Calculated properties

When the (10-10) surface plane of rhombohedral Sc<sub>4</sub>Pd<sub>2</sub>CuIn [R-3m] (4.1 Å thick film) is calculated with DFT-PBEsol, the surface energy per unit area is 1.45 J m⁻².

In experiments on CaSnO3 (R-3), the band gap is 4.4 eV (powder, optical absorption). We ran DFT-HSE06 on CaSnO3 [R-3] and found that its theoretical max. energy gap near E<sub>F</sub> is 4.861 eV and its theoretical E<sub>LUMO</sub> − E<sub>HOMO</sub> is 4.861 eV.

When a neutral P vacancy (site 3 of 4) in monoclinic ordered Ta<sub>0.5</sub>Nb<sub>0.5</sub>P [C2] (pure-element reservoirs, 36-atom supercell) is calculated with DFT-r2SCAN (remark: doubtful), the formation energy is 4.31 eV.

When triclinic Ag<sub>4</sub>Al<sub>5</sub> [P-1] is calculated with DFT-r2SCAN, the cell parameter a is 4.965 angstrom, the unit-cell parameter b is 4.987 angstrom, the c-axis lattice parameter is 7.324 angstrom, the ρ is 6.377 g cm⁻³, the mean NN distance is 2.752 angstrom and the minimum nearest-neighbour distance is 2.733 angstrom.

We ran DFT-r2SCAN on the (001) surface plane of tetragonal dilithium oxide (Li<sub>2</sub>O) [P4<sub>2</sub>/mnm] (18.4 Å thick film) and found that its ionisation energy is 5.06 eV.

We ran TM on the neutral N interstitial in orthorhombic YPdAl (24 atoms per supercell) and found that its N(E) within ~0.4 eV of E<sub>F</sub> is 0.487 states/eV per atom.

We ran DFT-PBEsol on a neutral Si vacancy (site 1 of 4) in CaY3Si8 [P-4m2] (24-atom cell) and found that its N(E) within ~0.4 eV of E<sub>F</sub> is 0.323 states/eV per atom.

When the (110) surface plane of tetragonal FeCoNi<sub>3</sub> [I4mm] (6.9 Å thick film) is calculated with HISS, the theoretical bandgap energy is 0.00 eV.

We ran DFT-HSE06 on the (11-20) surface plane of trigonal SrMg<sub>2</sub>F<sub>6</sub> [P-31m] (7.9 Å thick film) and found that its E<sub>vac</sub> − E<sub>CBM</sub> is 1.80 eV.

When cubic Fr<sub>2</sub>TlRhF<sub>6</sub> [Fm-3m] is calculated with PET-MAD-S 1.6 (machine-learned potential), the ΔH<sub>f</sub> is -2.44 eV/atom.

When Sb substituting for Se in Sr3Sc2Cu2O5Se2 [I4/mmm] (1 in 4) is calculated with optB88-vdW (remark: doubtful: it includes the strain energy of another functional's geometry), the substitutional energy is 1.84 eV.

When the (100) surface plane of tetragonal CoPtPdNi [I-4m2] (3.8 Å thick film) is calculated with EAM (force field), the surface energy per unit area is 2.15 J m⁻².

When the (311) surface plane of simple cubic polonium (7.0 Å thick film) is calculated with DFT-PBEsol, the N(E) within ~0.2 eV of E<sub>F</sub> is 0.681 states/eV per atom.

We ran WC on tetragonal KHg<sub>4</sub>Bi<sub>2</sub>As [P4/mmm] and found that its N(E) within ~0.4 eV of E<sub>F</sub> is 0.399 states/eV per atom.

When a neutral Fe vacancy in trigonal Ba<sub>3</sub>Fe<sub>2</sub>InO<sub>9</sub> [P-3m1] (30 atoms per supercell) is calculated with MS-B86bl (remark: doubtful), the spin polarisation near the Fermi level is -42.58 % and the total magnetic moment per cell is 10.36 μ_B.

We ran SevenNet-0 (machine-learned potential) on a Se atom occupying a S lattice site (6-fold site) in ikunolite (Bi<sub>4</sub>S<sub>3</sub>) (substitution level 1/12) (remark: doubtful: it includes the strain energy of another functional's geometry) and found that its substitutional energy is 0.00 eV.